formula & symmetry & system & measured & functional & result \\
\hline
LaY3O6 & R3 & -1.2% biaxial strain in the (0001) plane & - & PET-OMat-S (machine-learned potential) & elastic strain energy 3.569 meV/atom; ⟨σ$_∥$⟩ (tension positive) -2.970 GPa \\
kesterite-type CZTSe & - & uniaxial strain ∥ [001]: -0.75% & unstrained Cu2ZnSnSe4 (I-42m): volume = 22.93 Å³/atom (diffraction) & DFT (PBEsol) & mean atomic volume 23.4 Å³ per atom \\
cristobalite-type germanium dioxide & P4$_1$2$_1$2, #92 & - & GeO2 (phase not stated): formation enthalpy = -580 kJ/mol (298 K) & PW91 & E$_{form}$ -1.59 eV per atom \\
Cr$_2$HfZrN$_4$ & P2/m, #10 & - & - & revPBE & computed band gap 0.00 eV \\